Simulation summary

| formula | symmetry | system | functional | remark | result | experiment |
|---|---|---|---|---|---|---|
| CaTlInPbI6 | R3 | - | PET-OMat-S (machine-learned potential) | without LO-TO splitting | highest phonon wavenumber at q = 0 (without LO–TO splitting) 145 cm-1 | - |
| InWBa2O6 | Fm-3m, no. 225 | - | DFT (r2SCAN) | - | density of states within about 0.2 eV of the Fermi energy 0.794 states/eV per atom; isotropic shear modulus μ (Hill approximation) 74.19 GPa; modulus of elasticity (Hill average) 193.1 GPa; elastic stiffness c11 262.5 GPa; elastic stiffness c12 112.0 GPa; elastic stiffness c44 73.50 GPa | - |
| NbPtSSe3 | P3m1 | - | HSE06+D3(BJ) | - | ΔHf -0.7 eV/atom | - |
| InAl5AsSb5 | P3m1 | - | rSCAN | doubtful: it includes the strain energy of another functional's geometry | ΔHf -0.3 eV/atom | - |
| FeLaSi3 | I4mm, no. 107 | - | PBEsol+DMFT | - | largest persistent d-electron local moment in the paramagnet 0.165 μ_B; max. d-shell μ_inst 1.653 μ_B; mass enhancement m*/m 1.204 | - |
| Zn3Cd3SeTe5 | P2/m, no. 10 | pressure: 3 GPa | DFT-PBEsol | - | density of states within about 0.4 eV of the Fermi energy 0.367 states/eV per atom | - |
| N | P21, no. 4 | pressure: 3 GPa | HSE06+D3 | - | calculated direct band gap 9.102 eV | N2 (Pa-3): optical gap = 8.5 eV (film, 6 K, VUV absorption) |
| Co7V | P-6m2, no. 187 | - | PBEsol+DMFT | - | largest persistent d-electron local moment in the paramagnet 0.553 μ_B; max. d-shell μ_inst 1.866 μ_B; mass enhancement m*/m 1.713 | - |
| BiCo2SbO6 | R-3, no. 148 | - | PET-OMat-S (machine-learned potential) | - | elastic stiffness c44 52.36 GPa; Poisson's ratio (Voigt–Reuss–Hill average) 0.301; speed of sound (longitudinal, polycrystalline) 5.484 km s⁻¹; transverse sound velocity vt of the polycrystalline aggregate 2.927 km s⁻¹; θD^el 407.9 K | - |
| Zn6STe5 | P3m1, no. 156 | +3% equibiaxial strain in (10-10) | r2SCAN50 | - | calculated direct band gap 3.580 eV | - |
| TaZr5 | P-62m, no. 189 | - | r2SCAN-L | - | ΔHf 0.1 eV/atom | - |
| CSi5 | R32, no. 155 | +1% equibiaxial strain in (0001) | GFN1-xTB (tight binding) | - | V/N 18 Å^3/atom | - |